Simulation summary

Task: estimate the r2SCAN, from the Fermi surface result for MgSn3 (Pm-3m, #221).
Answer: average Drude plasma frequency 7.28 eV

Q: What does r2SCAN+U, at 300 K with vibrations give for MgO6Rh2Ti (Pc, #7)?
A: The mean atomic volume at room temperature including lattice vibrations from r2SCAN with a Hubbard U correction is 10.12 Å³ per atom.

Task: estimate the r2SCAN result for 21R-Ba7Ca2Mn5O20.
Answer: formation energy from the elements -2.7 eV/atom

Task: estimate the Meep, on r2SCAN with the gap of HSE06 result for ordered Ga0.6Al1.4Se3 (Cm, #8) (gap: HSE06).
Answer: reticle-induced offset in best focus between two pitches 8.1 nm and dense-line contrast of the mask 99.8 %

Task: estimate the r2SCAN result for Os2P2Th (Pnma, #62).
Answer: ρ_calc 13.50 g/cm^3, signed distance to the hull of all other phases (positive above) 14 meV atom⁻¹ and E_coh 6.69 eV/atom

Task: estimate the r2SCAN+U result for F2FeOTl (P4/mmm, #123).
Answer: atomic volume 14 Å³ per atom

Task: estimate the isotropic Eliashberg theory in r2SCAN result for B2Mg3 (R-3m, #166) (spin-orbit: if heavy).
Answer: Tc (isotropic Migdal–Eliashberg) 0.0 K

Task: estimate the r2SCAN result for L12 Ni3V (Pm-3m, #221).
Answer: atomic volume 11 Å³ per atom
Measurements on Ni3V (I4/mmm) find a volume of 11.14 Å³/atom (diffraction).

Q: What does r2SCAN give for Cu3Na6O12Ti2Zr (C2/m, #12)?
A: The formation energy from the elements is -2.2 eV/atom.

Q: What does PBEsol give for Cl3Cu5S2 (C2, #5) (wavelength: 555, thickness: 200)?
A: The variation of reflectance R with polarisation at 555 nm is 3 points.

Task: estimate the r2SCAN, from the optical spectrum result for AlCu3Li2 (P63/mmc, #194).
Answer: Drude plasma frequency 4.96 eV

Task: estimate the Boltzmann equation in r2SCAN, with Te's mass set to 183.8 result for scandium tellurate (Sc2TeO6) (P42/mnm, #136) (temperature: 300, mass of: Te, mass: 183.8).
Answer: wave-like tunneling fraction of the lattice thermal conductivity at room temperature from the Boltzmann transport equation in r2SCAN with the mass of one element altered 2.37 %, four-phonon scattering fraction for heat-carrying modes at room temperature from the Boltzmann transport equation with r2SCAN and an altered atomic mass for one element 2.6 %, mean free path above which phonons carry half of the heat at room temperature (Boltzmann transport equation, r²SCAN, altered mass for one element) 79.9 nm, κph,a (300 K, r2SCAN BTE, modified mass for one atomic species) 17.44 W/mK, κL along b at room temperature (r2SCAN, phonon BTE, modified mass for one element) 17.44 W/mK and phonon thermal conductivity in the c direction at room temperature from the BTE with r2SCAN force constants and one element assigned a different mass 17.63 W/mK